First-principles data

Calculations on YSc4GaN6 (Cm) with DFT (r2SCAN) yield a formation energy from the elements of -1.76 eV atom⁻¹. Calculations on MAX-phase Ta2GaC with rVV10 yield a density of states N(E) averaged over approximately EF ± 0.2 eV of 0.404 states/eV per atom. Calculations on ZnGeN2 (zinc germanium dinitride) (P3m1) with DFT-PBEsol yield a formation energy from the elements of -0.11 eV atom⁻¹. With MACE-MPA-0 (machine-learned potential), we obtain for cubic PbZrO3 (Pm-3m) (started as Pm-3m) a relative energy vs. the P4mm polymorph of 43.80 meV/atom. With DFT-PBEsol, we obtain for Zr5Al2C3 (R-3m) (ε_biax = +1% in the (0001) plane) a density of states N(E) averaged over approximately EF ± 0.2 eV of 0.285 states/eV per atom, an E(ε) − E(0) of 3.385 meV/atom and an avg. in-plane stress (+ = tension) of 3.280 GPa. With DFT (r2SCAN), we obtain for MgHgZn3S5 (R3m) a theoretical smallest direct gap of 1.442 eV. Calculations on SnSiO4 (F-43m) with DFT (r2SCAN) yield a CBM effective mass of 0.49 m_e. With MACE-MPA-0 (machine-learned potential), we obtain for TaNb3C4 (R-3m) a C44 of 219.5 GPa, a polycrystalline Poisson's ratio ν (Hill average) of 0.271, a longitudinal wave velocity of the polycrystalline aggregate of 8.013 km s⁻¹, an aggregate shear-wave velocity VS of 4.493 km s⁻¹ and a Debye temperature from elastic wave velocities of 662.0 K. Calculations on Sr2BN2Cl (R-3m) (in the Sr2BN2Br lattice) with DFT-PBE yield a theoretical band gap of 2.42 eV. Calculations on Li6NiCl8 (Fm-3m) with DFT (LDA) yield a maximum site-projected spin moment of 1.376 Bohr magnetons. With DFT-PBE, we obtain for SrMnPb2 (I4/mmm) (remark: not the ground state) a mass density of 7.623 g cm⁻³, a mean nearest-neighbour distance of 3.102 Å, a lattice parameter a of 4.654 Å, a cell parameter along the c axis of 22.41 Å and a ⟨d⟩ from the Pb site to its 4 NNs of 3.049 Å. Calculations on ScGa2Al2N5 (R3m) (at 5 GPa) with SCAN (remark: doubtful) yield a CBM effective mass of 0.26 m_e. With SevenNet-l3i5 (machine-learned potential), we obtain for CsHfBr3 (P6_3/mmc) a GH of 5.27 GPa, an isotropic Young's modulus in the Voigt–Reuss–Hill (VRH) scheme of 13.23 GPa, a C11 of 8.64 GPa, a C12 of 4.46 GPa, a C13 of 4.17 GPa and a C33 of 61.12 GPa. With SevenNet-l3i5+D3(BJ) (machine-learned potential), we obtain for Cd2Zn3Te5 (R3m) a cell volume per atom of 30.8 Å^3/atom. Calculations on Sn3MoSe8 (P-6m2) with LAK yield a density of states N(E) averaged over approximately EF ± 0.4 eV of 0.354 states/eV per atom. Calculations on P6TeSe5 (P3m1) with DFT (LDA) (remark: doubtful: it includes the strain energy of another functional's geometry) yield a formation energy from the elements of 0.03 eV atom⁻¹. Calculations on TaCuBr2F (Pmmm) with PET-OMat-S (machine-learned potential) (remark: without LO-TO splitting) yield a maximum zone-center phonon frequency (no LO-TO splitting) of 480 cm-1. Calculations on InGaNAs (Cm) with DFT (LDA) (remark: without LO-TO splitting) yield a maximum zone-center phonon frequency (no LO-TO splitting) of 629 cm-1. Calculations on CsK3Cl4 (Pm-3m) (ε_biax = +0.8% in the (001) plane) with CHGNet 0.3.0 (machine-learned potential) yield a cell volume per atom of 35.8 Å^3/atom. Calculations on CoNiI4 (C2/m) (ε_biax = +3% in the (100) plane) with vdW-DF-C09 yield a density of states N(E) averaged over approximately EF ± 0.2 eV of 0.932 states/eV per atom, a spin polarisation near the Fermi level of 27.28 % and a maximum site-projected spin moment of 1.162 Bohr magnetons. With DFT-PBEsol, we obtain for Ta2Nb2AsP3 (Pmm2) (remark: doubtful: the k-mesh, or the interpolation on it, may be too coarse) a density of states N(E) averaged over approximately EF ± 0.2 eV of 0.117 states/eV per atom. In experiments on LuS (Fm-3m), the volume is 19.12 Å³/atom (diffraction). Calculations on LuS (lutetium monosulfide) (F-43m) with PET-MAD-S 1.6 (machine-learned potential) yield a cell volume per atom of 25.6 Å^3/atom. Calculations on Ga2AsSb (P-4m2) with PBE+D4 yield a cell volume per atom of 25.9 Å^3/atom. With hybrid DFT (HSE06), we obtain for HgZnS2 (P6_3mc) a theoretical band gap of 1.20 eV.